1. Sn3PbS2Se2, two-dimensional (2D) nanosheet, under an in-plane biaxial strain of -0.75%: PBE calculated smallest direct gap 1.132 eV
2. Ca3Cu2O4Cl2 (I4/mmm), ε_[001] = -1.2%, uniaxial: PET-OMat-S (machine-learned potential) energy relative to the unstrained cell 0.223 meV/atom, uniaxial stress, positive in tension -0.442 GPa
3. LuIn3 (Pm-3m): PBE+D3 (remark: doubtful) mean Fermi velocity 7.537 10⁵ m/s
4. ZnSn3O4 (I4mm): r2SCAN+rVV10 (remark: without LO-TO splitting) top optical phonon 588 cm⁻¹
5. InAl5N6 (Cm): r2SCAN volume 11.2 Å³ per atom
6. NiCo2SiGe (P3m1), +2.25% shear, axes [11-20] and [0001]: PET-MAD-S 1.6 (machine-learned potential) energy relative to the unstrained cell 1.175 meV/atom, shear stress 1.447 GPa
7. thortveitite-type indium germanate (C2/m), at 3 GPa: PBE volume 13.2 Å³ per atom [observed: In2Ge2O7 (C2/m) at ambient pressure: volume 12.54 Å³/atom (diffraction)]
8. CuAu-I ordered InGaAs2: PBE (remark: doubtful) shear modulus (Hill average) 28.91 GPa, Young's modulus (Hill average) 73.53 GPa, elastic constant C11 93.59 GPa, elastic constant C12 27.04 GPa, elastic constant C13 39.54 GPa, elastic constant C33 83.58 GPa
9. β-TiBr3 (P63/mcm), +1.2% biaxial strain in the (0001) plane: PBE+D3(BJ) strain normal to the (0001) plane -0.166 %
10. Be2Zn3S4Se (R3m): PBEsol energy of formation -0.84 eV per atom
11. willemite-II silicon nitride, at 3 GPa: GFN1-xTB (tight binding) calculated smallest direct gap 4.919 eV [observed: Si3N4 (Fd-3m) at ambient pressure: band gap 4.85 eV (powder, soft X-ray emission and absorption)]
12. CaSnZr2O6 (Pmm2): MACE-MPA-0 (machine-learned potential) (remark: doubtful: it relaxed to a cell whose proportions differ from the given one's by over 8%; without LO-TO splitting) top optical phonon 707 cm⁻¹
13. Al3P2As (P3m1), ε_[1-100] = +1.5%, uniaxial: PET-OMAD-S (machine-learned potential) volume 21.4 Å³ per atom
14. GaAlNP (Pmm2), ε_biax = +0.5% in the (010) plane: rVV10 (remark: doubtful) density of states within about 0.2 eV of the Fermi level 0.032 states/eV per atom
15. chromium(III) fluoride (CrF3) (R-3c), antiferromagnetic order between adjacent (10-10) planes: PBEsol volume 11.6 Å³ per atom
16. Nb2WMoO8 (Pmmm): PET-OMat-S (machine-learned potential) (remark: doubtful: it relaxed to a cell whose proportions differ from the given one's by over 8%) shear modulus (Hill average) 68.01 GPa, Young's modulus (Hill average) 183.8 GPa
17. alpha-Ti (P63/mmc), at 2 GPa: PET-MAD-S 1.6 (machine-learned potential) enthalpy relative to the P6/mmm structure 25.43 meV/atom
18. YScSi2O7 (C2), ε_biax = -1.5% in the (001) plane: PET-OMat-S (machine-learned potential) volume 12.3 Å³ per atom
19. TiTa4Ru5 (P4/mmm): AM05 density of states within about 0.2 eV of the Fermi level 0.897 states/eV per atom
20. HfTiV2S8 (Cmm2): AM05 net moment 0.06 μB per atom
21. ZnSnBr6, two-dimensional (2D) nanosheet, under an in-plane biaxial strain of +1%: RPBE+D3 energy relative to the unstrained cell 0.811 meV/atom, mean in-plane stress, positive in tension 0.314 N/m
22. SnGeSi6 (R3m), at 3 GPa: GW (G0W0@PBE) calculated band gap 0.53 eV
23. HfZrO4 (Pmmn), -1% biaxial strain in the (001) plane: HSE06@PBE calculated smallest direct gap 6.351 eV
24. NaMnF4 (P21/c), antiferromagnetic order between adjacent (001) planes: PBE volume 13.7 Å³ per atom [observed: NaMnF4 (P21/c): volume 12.78 Å³/atom (diffraction)]
25. NiAs-type manganese antimonide: PBEsol density of states within about 0.2 eV of the Fermi level 0.623 states/eV per atom, spin polarisation near the Fermi level -8.80 %, largest spin moment on one atom 3.129 μB [observed: ordered moment 3.3 μB (powder, for Mn, 293 K, form factor extrapolated to H = 0, neutron diffraction)]
26. L1₁-ordered PtCu, ε_[0001] = -1%, uniaxial: PET-OMat-S (machine-learned potential) volume 13.9 Å³ per atom
27. TaNbSe2Te2 (P-6m2): PBE+D3(BJ) density of states within about 0.2 eV of the Fermi level 1.054 states/eV per atom
28. Ni3Sn2Sb2 (Cm), +2% biaxial strain parallel to (001), zero out-of-plane strain: SevenNet-0 (machine-learned potential) energy relative to the unstrained cell 8.699 meV/atom, mean in-plane stress, positive in tension 3.589 GPa
29. MgZn2N2 (P-3m1): LDA (remark: doubtful: the gap is so narrow that the bands may be inverted) mean electron mass 0.05 electron masses
30. Mg4Zn4S5Se3 (R3m), ε_biax = -2% in the (0001) plane: PBEsol hole mass (harmonic mean over directions) 0.457 m_e, energy relative to the unstrained cell 6.674 meV/atom, mean in-plane stress, positive in tension -2.405 GPa
31. LaRhGe3 (I4mm), +2.4% biaxial strain in the (110) plane: r2SCAN strain normal to the (110) plane -1.812 %
32. LaYScAlO6 (I-4): SevenNet-l3i5 (machine-learned potential) energy of formation -3.34 eV per atom